Calculated properties

formula, space group, theory, remark, result, experiment
LiMnFeO3, "C2221, no. 20", r²SCAN+U, -, maximum magnetic moment on an individual atom 3.95 μ_B; magnetization 0.00 T; E(lowest non-FM order) − E(FM) -250 meV per magnetic atom, -
ordered CoAs0.25P0.75, "Pm, no. 6", r2SCAN, -, maximum magnetic moment on an individual atom 0.36 μ_B; magnetization 0.15 T; absolute value of the spin polarization at E_F 50 %; E(lowest non-FM order) − E(FM) 11 meV per magnetic atom, -
MnO (manganese monoxide), "P-6m2, no. 187", r²SCAN+U, -, maximum magnetic moment on an individual atom 4.24 μ_B; magnetization 0.00 T; E(lowest non-FM order) − E(FM) -114 meV per magnetic atom, "MnO (phase not stated): ordered moment = 4.58 μB (for Mn, type-II antiferromagnetic phase)"
Sr3NiPtO6, "R-3c, no. 167", r2SCAN, -, maximum magnetic moment on an individual atom 1.63 μ_B; magnetization 0.00 T; E(lowest non-FM order) − E(FM) -1 meV per magnetic atom, -
Gd2O2(CN2) (gadolinium oxycyanamide), "P-3m1, no. 164", r²SCAN+rVV10, -, maximum magnetic moment on an individual atom 6.84 μ_B; magnetization 0.00 T; E(lowest non-FM order) − E(FM) -4 meV per magnetic atom, -
CoRuF6, "P-1, no. 2", r²SCAN+U, -, maximum magnetic moment on an individual atom 2.63 μ_B; magnetization 0.00 T; E(lowest non-FM order) − E(FM) -10 meV per magnetic atom, -
EuAu2Al2, "I4/mmm, no. 139", PBE, -, maximum magnetic moment on an individual atom 6.75 μ_B; magnetization 0.00 T; absolute value of the spin polarization at E_F 0.0 %; E(lowest non-FM order) − E(FM) -5 meV per magnetic atom, -
Co3Ge, "Fm-3m, no. 225", r2SCAN, -, maximum magnetic moment on an individual atom 1.85 μ_B; magnetization 1.15 T; absolute value of the spin polarization at E_F 54 %; E(lowest non-FM order) − E(FM) 116 meV per magnetic atom, -
K5Ni2O6, "C2/m, no. 12", r2SCAN, -, maximum magnetic moment on an individual atom 1.84 μ_B; magnetization 0.00 T; E(lowest non-FM order) − E(FM) -2 meV per magnetic atom, -
NaFeF4 (sodium tetrafluoroferrate), "Cmcm, no. 63", r²SCAN+U, the magnetic order is undecided, maximum magnetic moment on an individual atom 3.86 μ_B; magnetization 0.62 T; E(lowest non-FM order) − E(FM) 0.0 meV per magnetic atom, -
CsMnFeAs2, "P42/mmc, no. 131", r2SCAN, -, maximum magnetic moment on an individual atom 3.64 μ_B; magnetization 0.00 T; E(lowest non-FM order) − E(FM) -409.7 meV per magnetic atom, -
CaFeSbI7, "P-1, no. 2", r²SCAN+rVV10, -, maximum magnetic moment on an individual atom 3.56 μ_B; magnetization 0.12 T, -
L21 Ru2VGe, -, r2SCAN, -, maximum magnetic moment on an individual atom 1.04 μ_B; magnetization 0.22 T; absolute value of the spin polarization at E_F 98 %; E(lowest non-FM order) − E(FM) 4 meV per magnetic atom, -
NaLiFe2O4, "P4122, no. 91", r²SCAN+U, -, maximum magnetic moment on an individual atom 3.98 μ_B; magnetization 0.00 T; E(lowest non-FM order) − E(FM) -1 meV per magnetic atom, -
VTcCl6, C2, r²SCAN+rVV10, -, maximum magnetic moment on an individual atom 2.02 μ_B; magnetization 0.00 T; E(lowest non-FM order) − E(FM) -149 meV per magnetic atom, -
Rb2MnBr5, "P4/mmm, no. 123", r2SCAN, -, maximum magnetic moment on an individual atom 3.78 μ_B; magnetization 0.00 T; E(lowest non-FM order) − E(FM) -35 meV per magnetic atom, -
Sr5Y2Mn2O10, "R-3m, no. 166", r²SCAN+U, -, maximum magnetic moment on an individual atom 4.11 μ_B; magnetization 0.00 T; E(lowest non-FM order) − E(FM) -87 meV per magnetic atom, -
BaMn2AcO6, Fm-3m, r²SCAN+U, -, maximum magnetic moment on an individual atom 3.18 μ_B; magnetization 0.66 T; absolute value of the spin polarization at E_F 100 %; E(lowest non-FM order) − E(FM) 44 meV per magnetic atom, -
CrBrCl, "Pmn21, no. 31", r2SCAN, -, maximum magnetic moment on an individual atom 3.46 μ_B; magnetization 0.61 T; E(lowest non-FM order) − E(FM) 1 meV per magnetic atom, -
BaFeO3, "I4/mmm, no. 139", r2SCAN, -, maximum magnetic moment on an individual atom 3.15 μ_B; magnetization 0.75 T; absolute value of the spin polarization at E_F 90 %, "BaFeO3 (cubic perovskite, Pm-3m): saturation moment per atom = 0.7 μB (powder, in a saturating field, magnetisation)"
CsFeF4, "P4/mmm, no. 123", r2SCAN, -, maximum magnetic moment on an individual atom 3.94 μ_B; magnetization 0.00 T; E(lowest non-FM order) − E(FM) -145 meV per magnetic atom, -
GdTi2Ni3Sn3, "P3m1, no. 156", r2SCAN, -, maximum magnetic moment on an individual atom 7.05 μ_B; magnetization 0.00 T; absolute value of the spin polarization at E_F 0.0 %; E(lowest non-FM order) − E(FM) -5 meV per magnetic atom, -
NiSc7Cl12, R-3, r²SCAN+U, the magnetic order is undecided, maximum magnetic moment on an individual atom 0.49 μ_B; magnetization 0.03 T; E(lowest non-FM order) − E(FM) 1 meV per magnetic atom, -
beta-Fe2O(PO4), "I41/amd, no. 141", HSE06, -, maximum magnetic moment on an individual atom 3.84 μ_B; magnetization 0.00 T; E(lowest non-FM order) − E(FM) -40 meV per magnetic atom, "Fe2O(PO4) (Pnma): ordered moment = 4.22 μB (for Fe, the larger of two iron sites, at 12.1 K)"